Crystal; Space group; Case; Functional; Cell volume per atom [Å³/atom]; lab value
hafnium orthosilicate; F-43m, no. 216; +2% biaxial strain in the (111) plane; CHGNet 0.3.0 (machine-learned potential); 24; unstrained HfSiO4 (I41/amd): volume = 10.73 Å³/atom (diffraction)